Simulation summary

DFT (PBEsol) predicts that a (110)-oriented Ag5Ga4 surface [I4/mmm, No. 139] (thickness t = 7.0 Å) has a work function of 4.47 eV. r2SCAN meta-GGA predicts that a neutral Ga vacancy (site 4 of 7) in Ga7P6Sb [R3m] (42-atom cell) has a mean outward shift of the defect site's first shell of neighbours of -0.094 Å and a largest shift of a host atom of 0.115 Å. DFT (PBEsol) predicts that BaMoO4 [P2_1/m, No. 11] has a volume of 16.9 Å³ per atom. Experimentally, BaMoO4 (I41/a) has a volume of 16.67 Å³/atom (298 K, diffraction). DFT (PBEsol) predicts that a S-for-O substitution (site 2 of 4) in SrBi2O4 [C2/m, No. 12] (1 in every 16 substituted) (remark: doubtful: it includes the strain energy of another functional's geometry) has a substitution energy of 1.61 eV.